Ba7SiO4(BO3)3Br (P63mc): theory against experiment

Volume. Measurements give 16.14 Å³/atom (296 K, diffraction). Calculations give 16.14 Å³/atom with r2SCAN+rVV10 and 16.41 Å³/atom with r2SCAN.